First-principles data

Crystal	experiment	Method	Remark	top zone-centre optical mode [1/cm]
wolframite WNiO$_4$	highest zone-centre phonon = 891 cm⁻¹ (wolframite, monoclinic, powder, Raman)	optB88-vdW	without LO-TO splitting	822